tetragonal LiAg2NbSe4 in #111 | DFT (PBEsol) | hole mass (harmonic mean over directions) 0.691 m_e | shear modulus (Hill average) 8.25 GPa | Young's modulus (Hill average) 21.50 GPa | elastic constant C11 55.29 GPa | elastic constant C12 9.45 GPa
orthorhombic B6NP5 in #25, biaxially strained by +3% in the (001) plane | DFT-LDA | hole mass (harmonic mean over directions) 0.312 m_e
orthorhombic Ba2ZnS3 in #62, biaxially strained by -0.8% in the (001) plane | DFT (PBEsol) | hole mass (harmonic mean over directions) 0.680 m_e | energy relative to the unstrained cell 0.883 meV/atom | mean in-plane stress, positive in tension -0.696 GPa
monoclinic Cs2CdSbH in #11 | DFT (r2SCAN) (remark: doubtful) | hole mass (harmonic mean over directions) 2.518 m_e
hexagonal WSe2 (tungsten(IV) selenide) in #187 | rev-vdW-DF2 (remark: doubtful) | hole mass (harmonic mean over directions) 1.174 m_e; vs lab value: WSe2 (single layer, P63/mmc): hole mass = 0.54 m_e (monolayer, film, ARPES)
kyanite (Al2SiO5), biaxially strained by -1.2% in the (100) plane | DFT (r2SCAN) | hole mass (harmonic mean over directions) 2.256 m_e | energy relative to the unstrained cell 4.021 meV/atom | mean in-plane stress, positive in tension -5.499 GPa
orthorhombic BeSiN2 in Pna21 | DFT-LDA | hole mass (harmonic mean over directions) 0.843 m_e
tetragonal CO2 (carbon dioxide) in #136, under an applied pressure of 1.5 GPa | revTPSS (remark: doubtful) | hole mass (harmonic mean over directions) 2.833 m_e